| formula | symmetry | theory | remark | result | lab value |
|---|---|---|---|---|---|
| LiVO2 | P63/mmc | DFT (r2SCAN) | - | ρ 4.63 g/cm³; E$_{coh}$ per atom 5.57 eV/atom | LiVO2 (R-3m): density 4.4 g/cm³ |
| BiO$_{2}$Rb | C2/c, no. 15 | hybrid DFT (HSE06) | - | magnetic moment per atom 0.00 μ_B/atom | - |
| Rh2S3 | R-3c | DFT (r2SCAN) | - | mean atomic volume 16.3 Å3/atom | Rh2S3 (Pbcn): volume 15.54 Å³/atom (diffraction) |
| BaH$_{6}$MnV | Ima2, no. 46 | DFT (r2SCAN) | - | mean atomic volume 10.8 Å3/atom | - |
| rhombohedral Cr$_{2}$Se$_{3}$ | - | DFT (r2SCAN) | - | magnetic moment per atom 1.20 μ_B/atom | - |
| EuF$_{2}$ | P4/nmm, no. 129 | DFT (r2SCAN) | the magnetic order is undecided | magnetic moment per atom 2.33 μ_B/atom | - |
| Ga$_{2}$GeO$_{5}$ | Pnnm, no. 58 | r²SCAN+rVV10, harmonic | - | lowest Γ-point optical phonon frequency (r2SCAN, negative if imaginary) -31 1/cm; max. phonon frequency at q = 0 (r2SCAN, without NAC) 952 1/cm; softest cell-doubling zone-boundary phonon in r2SCAN (imaginary frequencies given as negative) 38 1/cm; r2SCAN imaginary soft-mode frequency (most negative value, 0 if none) -31 1/cm; maximum phonon frequency (r2SCAN) 952 1/cm | - |
| CoF$_{6}$Na$_{2}$ | P4$_{2}$/mnm, no. 136 | r²SCAN+U | - | ρ 3.16 g/cm³ | - |
| CCoMnSiSm | C2/m, no. 12 | DFT (r2SCAN) | 4f moments left out | maximum on-site magnetic moment 2.45 μB; magnetization 0.00 T; absolute DOS spin polarization at E$_{F}$ 0.0 %; energy by which FM order is favored over the best competing order -30 meV per magnetic atom | - |
| MnRuP | P4/nmm | DFT (r2SCAN) | - | maximum on-site magnetic moment 3.80 μB; magnetization 0.00 T; absolute DOS spin polarization at E$_{F}$ 0.0 %; energy by which FM order is favored over the best competing order -126 meV per magnetic atom | - |
| BaGaMg | Pnma, no. 62 | DFT (PBE) | - | mean atomic volume 30.2 Å3/atom | - |
| Cl$_{5}$K$_{2}$Mn | P4/mmm, no. 123 | r²SCANh | - | magnetic moment per atom 0.00 μ_B/atom | - |
| IrPTe | P2$_{1}$3, no. 198 | DFT (PBE) | - | formation energy -0.50 eV/atom | - |
| V3B2 | P4/mbm | DFT (PBE) | - | formation energy -0.73 eV/atom | formation enthalpy -303.76 kJ/mol, or -0.62965 eV/atom (298 K) |
| CuBr | Fm-3m | hybrid DFT (HSE06) | - | calculated direct gap E$_{g}$^dir 3.73 eV | CuBr (cubic, F-43m): band gap 2.94 eV (300 K, direct) |
| Ge$_{3}$Ti$_{5}$ | P6$_{3}$/mcm, no. 193 | DFT (r2SCAN) | - | ρ 5.92 g/cm³; E$_{coh}$ per atom 5.13 eV/atom; electronic density of states at the Fermi level N(E$_{F}$) 0.55 per eV per atom | - |